Computed values

Compound & Symmetry & Method & Largest atomic moment [μB] & Magnetisation [T] & Size of the spin polarisation at Fermi level [%] & Lead of parallel spins over the best other order [meV per magnetic atom] & lab value \\
\hline
4H-BaRuO3 & P63/mmc & r2SCAN meta-GGA & 0.94 & 0.00 & 0.00 & -9 & BaRuO3 (3C cubic perovskite, Pm-3m): saturation moment per atom 0.16 μB \\